Computed values

Compound & Symmetry & Case & experiment & Method & Remark & Result \\
\hline
TiNbCo$_{2}$Al$_{10}$ & No. 139 & - & - & PET-OMat-S (machine-learned potential) & - & incompressibility 112 GPa \\
CmO$_{2}$ & No. 225 & - & - & DFT-PBEsol & - & cell parameter a 5.358 Å; density 12.05 g/cm³; nearest-neighbor distance averaged over all atoms 2.320 Å; minimum interatomic distance 2.320 Å \\
HBiSe$_{2}$O$_{6}$ & No. 36 & - & - & rVV10 & - & cell parameter a 5.780 Å; unit cell dimension b 6.785 Å; unit-cell parameter c 17.46 Å \\
RhCo$_{2}$Pt (100) surface & No. 119 & thickness t = 7.4 Å & - & DFT-HSE06 & - & electronic density of states near the Fermi level (within about 0.2 eV) 0.329 states/eV per atom; spin polarization near the Fermi level -17.33 %; largest local spin magnetic moment μ$_{spin}$ 2.505 μB \\
LaY4Se5 & R-3m & - & - & DFT-r2SCAN & - & electronic density of states near the Fermi level (within about 0.2 eV) 0.515 states/eV per atom \\
Sc$_{5}$NO$_{5}$ & No. 12 & neutral $\mathrm{Vac_{O}}$ defect (site 3 of 3), vs. pure elements, 33 atoms/cell & - & DFT-r2SCAN & - & E$_{f}$ 7.02 eV \\
MgPdGa & No. 187 & neutral $\mathrm{Vac_{Pd}}$ defect, simulation box of 36 atoms & - & DFT-r2SCAN & - & electronic density of states near the Fermi level (within about 0.4 eV) 0.324 states/eV per atom \\
CrIr$_{2}$Rh & No. 119 & - & - & DFT-HSE06 & doubtful: it includes the strain energy of another functional's geometry & formation enthalpy -0.11 eV/atom \\
ScRhZn$_{4}$ & No. 216 & $\mathrm{Ti_{Sc}}$ defect, 1 in every 4 substituted & - & r2SCAN+D3(BJ)-ATM & - & total spin magnetic moment of the cell 1 μB; largest local spin magnetic moment μ$_{spin}$ 1.000 μB \\
In$_{2}$Al$_{3}$PAs$_{4}$ (010) surface & No. 8 & thickness t = 4.1 Å & - & DFT-r2SCAN & - & ionization potential 5.78 eV \\
V$_{8}$Pt & No. 139 & - & - & optB88-vdW & - & electronic density of states near the Fermi level (within about 0.2 eV) 1.006 states/eV per atom \\
In$_{3}$Ga$_{3}$N$_{2}$As$_{4}$ & No. 8 & - & - & DFT-r2SCAN & - & cell parameter a 6.737 Å; unit cell dimension b 11.71 Å; unit-cell parameter c 6.705 Å \\
CaLa$_{2}$CSn & No. 123 & neutral $\mathrm{N_{i}}$ defect, simulation box of 30 atoms & - & DFT (LDA) & - & electronic density of states near the Fermi level (within about 0.4 eV) 0.414 states/eV per atom \\
CsCl-type ScAu (110) surface & - & thickness t = 19.0 Å & bulk ScAu (CsCl type, Pm-3m): band gap 0 eV (a metal, no gap) & HSEsol & - & calculated bandgap energy 0.00 eV \\
YCu$_{4}$P$_{2}$ (001) surface & No. 136 & thickness t = 7.5 Å & - & OFR2 & doubtful: it includes the strain energy of another functional's geometry & surface formation energy 1.29 J/m² \\
CaBi & P63/mmc & (10-10) surface, 12.6 Å film & - & DFT-r2SCAN & - & nearest-neighbor distance averaged over all atoms 3.220 Å; film thickness (nucleus to nucleus) 10.53 Å; minimum interatomic distance 3.148 Å \\
H-type La2Si2O7 & P-1 & - & - & DFT (LDA) & - & calculated maximum bandgap in the neighbourhood of the Fermi energy 4.750 eV; calculated HOMO-LUMO energy gap ΔE$_{HL}$ 4.750 eV \\
La3CrAlS7 & P63 & Cl substituting for S (site 1 of 3), 1 in 14 & - & DFT-r2SCAN & - & total spin magnetic moment of the cell 9 μB; largest local spin magnetic moment μ$_{spin}$ 3.820 μB \\
Hf$_{4}$S$_{3}$Se$_{3}$Te$_{2}$ & No. 156 & neutral $\mathrm{Vac_{Hf}}$ defect (site 3 of 4), vs. pure elements, 36 atoms/cell & - & rev-vdW-DF2 & - & E$_{f}$ 4.30 eV \\
SrPt$_{2}$Zn$_{4}$ (001) surface & No. 136 & thickness t = 10.3 Å & - & DFT-PBEsol & - & surface formation energy 1.25 J/m² \\
HfNi$_{8}$ (100) surface & No. 139 & thickness t = 7.6 Å & - & DFT-PBEsol & - & nearest-neighbor distance averaged over all atoms 2.399 Å; film thickness (nucleus to nucleus) 6.215 Å; minimum interatomic distance 2.347 Å \\
Ga4N3P & - & (11-20) film, about 8 Å thick (on the ordered crystal's own axes), with Sb for the outermost P & - & DFT-r2SCAN & - & conduction band minimum below the vacuum level 4.10 eV \\
Pt$_{2}$Cu & - & film, in (0001) orientation,, thickness of about 13 Å, with substitution of the outermost Pt by Ni & - & PBEsol+SOC & - & E$_{vac}$ − E$_{F}$ 5.01 eV \\
HfTiNbSi6 & Imm2 & (110) surface, 4.6 Å film & - & PET-OMat-S (machine-learned potential) & - & surface formation energy 1.23 J/m² \\
CaZn4Al2 & I4/mmm & neutral Zn vacancy, 28-atom cell & - & DFT-PBEsol & - & electronic density of states near the Fermi level (within about 0.4 eV) 0.352 states/eV per atom \\
Bi2PoSe2 & R3m & sheet, 1 layer & - & optB86b-vdW & - & hole effective mass (harmonic mean over directions) 0.469 m₀ \\
Sr$_{2}$MgS$_{3}$ & No. 164 & neutral $\mathrm{Vac_{S}}$ defect (next to 3 Mg and 3 Sr), vs. pure elements, 24 atoms/cell & - & r2SCAN-L & doubtful: it includes the strain energy of another functional's geometry & E$_{f}$ 4.91 eV \\
Cs$_{6}$AlSb$_{3}$ & No. 11 & - & volume 44.02 Å³/atom (diffraction) & DFT-HSE06 & - & V/N 45.8 Å³ per atom \\
Y$_{2}$NiZn$_{7}$ & No. 115 & neutral $\mathrm{Ni_{Zn}}$ defect (site 1 of 5), vs. pure elements, 30 atoms/cell & - & DFT-PBEsol & - & E$_{f}$ 0.05 eV \\
MoCoGa & F-43m & - & - & MACE-MPA-0 (machine-learned potential) & - & formation enthalpy -0.03 eV/atom \\
Nb$_{2}$Mn$_{3}$Pd & No. 194 & - & - & DFT-r2SCAN & - & cell parameter a 4.764 Å; unit-cell parameter c 8.330 Å \\
Mg$_{2}$LaPd & No. 63 & - & - & DFT (LDA) & doubtful: it includes the strain energy of another functional's geometry & formation enthalpy -0.50 eV/atom \\